Computed values

| Compound | Space group | System | Method | Result | expt. |
|---|---|---|---|---|---|
| LiCl | F-43m, cubic | - | MACE-MPA-0 (machine-learned potential) | volume 21.5 Å³ per atom | LiCl (Fm-3m): volume = 17.00 Å³/atom (diffraction) |
| La2Pt4AlSi3 | C222, orthorhombic | Pb_Si (4-fold site), 1/9 substitution | HSEsol | density of states within about 0.4 eV of the Fermi level 0.393 states/eV per atom | - |